Computed values

Ti2BN (Cmcm), [100], [010] shear strain component = +0.75% | PET-OMat-S (machine-learned potential) (remark: without LO-TO splitting) | highest zone-center phonon frequency 820 cm⁻¹
Cd4LaY (F-43m) | r2SCAN meta-GGA | volume 25.0 Å³ per atom
Ca2Mg3Pd2 (C2/m) | r2SCAN meta-GGA | lowest optical phonon at the zone centre (negative if imaginary) 75.88 cm⁻¹
PdPt2Sn4 (Cm) | AM05 | density of states within about 0.4 eV of the Fermi level 0.352 states/eV per atom
Ba2ZnCd3Ge4 (C222) | PET-MAD-S 1.6 (machine-learned potential) | lowest optical phonon at the zone centre (negative if imaginary) 26.33 cm⁻¹
niobyl arsenate (P4/n) | PET-OMat-S (machine-learned potential) | volume 13.4 Å³ per atom
W6IrNi (Pm-3) | r2SCAN meta-GGA | density of states within about 0.2 eV of the Fermi level 1.131 states/eV per atom
MgNb2Ni3 (P4/mmm) | HSEsol | density of states within about 0.2 eV of the Fermi level 0.445 states/eV per atom
Gd3Sc3TeO12 (R3) | DFT (PBEsol) | formation energy -3.12 eV per atom
LaZnSn2Si (I4mm), at the lattice parameters of LaZnAl2Si | r²SCAN+SOC | density of states within about 0.2 eV of the Fermi level 0.406 states/eV per atom
Hf2SSe2Te (P3m1), under uniaxial strain of +1.5% in the [11-20] direction, other dimensions fixed | r²SCAN+D3(BJ) (remark: without LO-TO splitting) | highest zone-center phonon frequency 291 cm⁻¹
TiTaCu2Ge4 (P4mm) | AM05 (remark: doubtful: it includes the strain energy of another functional's geometry) | formation energy -0.34 eV per atom
Ra2TlTaO6 (Fm-3m) | HSE06 hybrid DFT | bulk modulus 143 GPa
Mg4ZnSe2Te3 (R3m) | DFT (PBEsol) | mean electron effective mass 0.17 electron masses
MgYAgAu (I4/mmm) | HSEsol | density of states within about 0.4 eV of the Fermi level 0.435 states/eV per atom | highest zone-centre vibration of the computed cell 226.0 cm⁻¹ | energy of mixing from MgYAu2 and MgYAg2 in the P4/mmm structure -12.07 meV/atom
mercury dibromide (P3m1), at the lattice parameters of CdBr2 | HSE06 hybrid DFT | calculated smallest direct gap 2.449 eV [measured: unstrained HgBr2 (Cmc21): band gap = 3.3 eV]
LaH2I (R-3m) | TASK | hole mass (harmonic mean over directions) 1.945 m_e
Nb3Sc2Zn (P4/mmm) | HSE06 hybrid DFT | lowest optical phonon at the zone centre (negative if imaginary) 66.58 cm⁻¹
Ni3SnN (Pm-3m), (111)-plane biaxial strain: +1.5% | MACE-MPA-0 (machine-learned potential) (remark: without LO-TO splitting) | highest zone-center phonon frequency 400 cm⁻¹
ZnMnF6 (R-3), at the lattice parameters of ZnIrF6 | PBEsol+DMFT | largest lasting moment of a d shell in the paramagnet 2.975 μB | largest instantaneous moment of a d shell 3.123 μB
ScRhZnAu (Pmmm) | r²SCAN+SOC | formation energy -0.69 eV per atom
YZn2AlGa (F222) | r²SCAN+rVV10 | density of states within about 0.4 eV of the Fermi level 0.230 states/eV per atom | energy of mixing from YZn2Ga2 and YZn2Al2 in the I4/mmm structure -2.490 meV/atom
Co2AlSi (Fm-3m) | vdW-DF2 | density of states within about 0.2 eV of the Fermi level 0.340 states/eV per atom | mean Fermi velocity 5.445 10⁵ m/s | spin polarisation near the Fermi level 48.44 % | shear modulus (Hill average) 80.67 GPa | Young's modulus (Hill average) 209.5 GPa | elastic constant C11 259.0 GPa
Nb2Ga5Pd (C222) | r2SCAN meta-GGA | density of states within about 0.4 eV of the Fermi level 0.478 states/eV per atom | highest zone-centre vibration of the computed cell 274.6 cm⁻¹ | energy of mixing from NbPd3 and NbGa3 in the I4/mmm structure 15.26 meV/atom